DFT results

When chalcopyrite AgAlSe2 is calculated with DFT (LDA), the directional harmonic mean hole mass ⟨1/m_h*⟩⁻¹ is 0.309 mₑ.

When Ta3ReS8 [P-6m2] is calculated with r2SCAN+D3(BJ), the mean atomic volume is 19.1 Å³/atom.

When BaRhAsO6 [P-31c] is calculated with DFT-r2SCAN, the directional harmonic mean hole mass ⟨1/m_h*⟩⁻¹ is 1.882 mₑ and the largest on-site spin moment is 1.064 μ_B.

We ran DFT-r2SCAN on Mg2PbO4 [C2/m] and found that its median energy of optical excitations is 7.363 eV.

We ran WC on Ti2TaW6 [C2/m] and found that its electronic density of states near the Fermi level (within about 0.2 eV) is 0.826 states/eV per atom.

When HfW3Se5Te3 [P3m1] is calculated with PET-OMat-S (machine-learned potential) (remark: doubtful: it includes the strain energy of another functional's geometry), the formation enthalpy is -0.31 eV/atom.

When Sc2IrCoGa4 [Amm2] is calculated with DFT-PBEsol, the electronic density of states near the Fermi level (within about 0.2 eV) is 0.683 states/eV per atom.

We ran DFT-PBEsol on D023 Pd3In (ε = +1.5% along [001], all other strain components zero) (remark: doubtful: the average over energy may be far from the value at the Fermi level itself, and can even change the other way) and found that its electronic density of states near the Fermi level (within about 0.2 eV) is 0.500 states/eV per atom.

When SiF4 [C2/c] ((001) in-plane biaxial strain of +1%) is calculated with vdW-DF-C09, the mean atomic volume is 11.9 Å³/atom. As measured, unstrained SiF4 (I-43m) has a volume of 15.83 Å³/atom (diffraction).

When In7GaN5Sb3 [R3m] is calculated with DFT-PBEsol (remark: without LO-TO splitting), the highest phonon wavenumber at q = 0 (without LO–TO splitting) is 654 cm-1.

We ran DFT-HSE06 on Ti3Sn [Pm-3m] (-1.6% biaxial strain in the (001) plane) and found that its computed E_g is 0.00 eV.

When SnVMoS6 [P3m1] (at 3 GPa) is calculated with TASK, the net spin moment is 0.12 Bohr magnetons per atom.

When IrPd7 [Fm-3m] is calculated with GFN1-xTB (tight binding), the polycrystalline longitudinal sound velocity is 3.895 km s⁻¹, the v_t (polycrystal) is 1.359 km s⁻¹ and the Debye characteristic temperature from elastic data is 183.9 K.

We ran LDA+U on SrSiNbVO8 [P3] and found that its computed E_g (direct) is 3.195 eV.

We ran rev-vdW-DF2 on Hf2ZrSnS8 [P1] (at 1 GPa) and found that its directional harmonic mean hole mass ⟨1/m_h*⟩⁻¹ is 0.584 mₑ.

When COS [R3m] is calculated with LDA+SOC, the computed E_g is 4.22 eV.